First-principles data

CaSnO3 (space group R-3), -2% biaxial strain in the (0001) plane
functional: PET-OMAD-S (machine-learned potential)
mean atomic volume: 13.0 Å^3/atom
experiment: unstrained CaSnO3 (R-3): volume = 13.29 Å³/atom (diffraction)

hexagonal CsSrCO3F (space group P-6m2, No. 187), +1.5% (11-20) biaxial strain
functional: DFT (PBEsol)
static dielectric constant: 7.6

orthorhombic Ca2PdO4 (space group Cmmm, No. 65)
functional: DFT (PBEsol)
calculated minimum direct band gap: 1.327 eV

rhombohedral Ge3Sn (space group R3m, No. 160)
functional: DFT (PBEsol)
remark: metallic, and in good metals electrons carry most of the heat; the lattice part leaves out scattering by electrons, so may be too high
lowest optical-branch frequency at the BZ center (negative for an imaginary mode): 47.60 cm^-1
average lattice thermal conductivity at room temperature: 22.31 W/m·K
phonon thermal conductivity κ_ph in the plane normal to c at room temperature: 23.08 W/m·K
c-axis component of the lattice thermal conductivity tensor at room temperature: 20.78 W/m·K
orientation-averaged phonon thermal conductivity at room temperature for isotopically pure material: 24.25 W/m·K

triclinic LaPtO4 (space group P-1, No. 2), lattice parameters set to LaNiO4 values
functional: HSE06 hybrid DFT
remark: doubtful: the run may have ended in a false, metastable or unconverged electronic or spin state
lowest optical-branch frequency at the BZ center (negative for an imaginary mode): 84.91 cm^-1

tetragonal CsRbCaH4 (space group I4mm, No. 107), +3% shear, axes [100] and [001]
functional: DFT (PBEsol)
lowest optical-branch frequency at the BZ center (negative for an imaginary mode): 53.77 cm^-1
mean electronic dielectric constant ε_∞: 3.270
direction-averaged n(0): 1.808

tetragonal Ta2Si (space group I4/mcm, No. 140), +3% (001) biaxial strain
functional: r²SCAN+rVV10
DOS near E_F (about ±0.2 eV): 0.478 states/eV per atom

cubic RhAsSe (space group P213, No. 198), at 20 gigapascals
functional: PET-OMAD-S (machine-learned potential)
mean atomic volume: 15.5 Å^3/atom

Sc3PdGa5 (space group P-62m)
functional: PET-OMat-S (machine-learned potential)
bulk modulus B_0: 92 GPa

trigonal Ge11Si5 (space group P3m1, No. 156)
functional: BLYP
remark: doubtful: it includes the strain energy of another functional's geometry
E_form: 0.09 eV/atom

trigonal NaLi2AcP2 (space group P-3m1, No. 164), -4.5% (0001) biaxial strain
functional: DFT (PBEsol)
lowest optical-branch frequency at the BZ center (negative for an imaginary mode): 109.0 cm^-1

2H-SnS2 (space group P-3m1), -0.8% uniaxial strain along [11-20]
functional: r²SCAN+D3(BJ)
mean atomic volume: 22.9 Å^3/atom

orthorhombic Ag2GeS2Te (space group Cmc21, No. 36), +4.5% shear, axes [010] and [001]
functional: HSE06 hybrid DFT
calculated bandgap energy: 1.39 eV

tetragonal Ta4GaGe (space group I422, No. 97)
functional: DFT-LDA
calculated bandgap energy: 0.00 eV

orthorhombic PtAu5 (space group Cmmm, No. 65), -2.4% (100) biaxial strain
functional: rMS-RPBEl
mean atomic volume: 16.5 Å^3/atom

rhombohedral Cu6As2O6SeS (space group R3, No. 146)
functional: DFT (PBEsol)
E_form: -0.33 eV/atom

trigonal GaGeSb (space group P-3m1, No. 164)
functional: DFT-LDA
DOS near E_F (about ±0.2 eV): 0.070 states/eV per atom
polycrystalline shear modulus in the Voigt-Reuss-Hill approximation: 34.61 GPa
Hill-averaged Young's modulus: 86.62 GPa
c11: 105.0 GPa
c12: 33.21 GPa
c13: 31.97 GPa

rhombohedral CsYIn2Br6 (space group R3, No. 146)
functional: DFT (PBEsol)
E_form: -1.49 eV/atom

hexagonal Sr2Zn2Sb2O (space group P63/mmc, No. 194)
functional: PET-OMAD-S (machine-learned potential)
c44: 35.03 GPa
ν (Hill average): 0.262
longitudinal sound velocity v_l (polycrystalline): 4.055 km s⁻¹
shear sound speed (polycrystalline): 2.304 km s⁻¹
Debye temperature from elastic wave velocities: 266.1 K

tetragonal AgBiW2O8 (space group I-4, No. 82)
functional: DFT (PBEsol)
polycrystalline shear modulus in the Voigt-Reuss-Hill approximation: 22.28 GPa
Hill-averaged Young's modulus: 61.65 GPa
c11: 136.6 GPa
c12: 81.34 GPa
c13: 62.03 GPa

orthorhombic Ru2PtAg (space group Pmmm, No. 47)
functional: DFT (PBEsol)
DOS near E_F (about ±0.2 eV): 1.212 states/eV per atom
average Fermi velocity: 3.196 10⁵ m/s
polycrystalline shear modulus in the Voigt-Reuss-Hill approximation: 108.0 GPa
Hill-averaged Young's modulus: 281.4 GPa
ν (Hill average): 0.302
longitudinal sound velocity v_l (polycrystalline): 5.137 km s⁻¹

monoclinic SnGeMnTe4 (space group Cm, No. 8)
functional: r2SCAN meta-GGA
average distance d_avg from Sn to the 6 nearest atoms: 3.068 Å
average distance d_avg from Ge to the 6 nearest atoms: 3.013 Å

hexagonal PdAgN2 (space group P63/mmc, No. 194)
functional: r2SCAN meta-GGA
DOS near E_F (about ±0.2 eV): 0.831 states/eV per atom

SiGe (space group R-3m), +0.75% biaxial strain in the (0001) plane
functional: r2SCAN meta-GGA
unit-cell edge length a: 3.953 Å
c-axis lattice parameter: 19.17 Å
ρ_calc: 3.867 g/cm3
average distance from each atom to its closest neighbor: 2.401 Å
minimum distance from Ge to its nearest neighbors: 2.403 Å
longest Ge–X distance (X = first-shell neighbor): 2.435 Å

Ni7Hg (space group Fm-3m)
functional: r2SCAN meta-GGA
E_form: 0.18 eV/atom

tetragonal Pd4ZnGaP (space group P4/mmm, No. 123)
functional: DFT (PBEsol)
polycrystalline shear modulus in the Voigt-Reuss-Hill approximation: 35.21 GPa
Hill-averaged Young's modulus: 98.85 GPa
c11: 218.9 GPa
c12: 128.6 GPa
c13: 159.3 GPa
c33: 208.7 GPa

rhombohedral MgB2GeO6 (space group R-3, No. 148)
functional: DFT-LDA
m_e*: 1.01 m_0

chalcopyrite ZnSiAs2 (space group I-42d), at 1.5 GPa
functional: M11-L
calculated minimum direct band gap: 1.824 eV
experiment: ZnSiAs2 (I-42d) at ambient pressure: smallest direct gap = 2.12 eV (300 K, reflectance spectra)

tetragonal TiNi2Cu (space group I-4m2, No. 119)
functional: DFT (PBEsol)
DOS near E_F (about ±0.2 eV): 0.363 states/eV per atom
average Fermi velocity: 4.220 10⁵ m/s
polycrystalline shear modulus in the Voigt-Reuss-Hill approximation: 85.89 GPa
Hill-averaged Young's modulus: 225.0 GPa
c11: 268.9 GPa
c12: 183.9 GPa

LaMoN3 (space group Pmc21)
functional: r2SCAN meta-GGA
mean atomic volume: 13.4 Å^3/atom

rhombohedral NbRhCoNi3 (space group R3m, No. 160)
functional: DFT (PBEsol)
remark: not the ground state
bulk modulus B_0: 241 GPa

triclinic Cu2TlAlS3Se (space group P1, No. 1)
functional: r²SCAN+D3(BJ)+SOC
calculated minimum direct band gap: 0.363 eV